Benchmark for C5H11Cl2N3 (P21)

Volume: measured: 10.08 Å³/atom (150 K, diffraction) | calculated: r2SCAN+rVV10 9.76 Å³/atom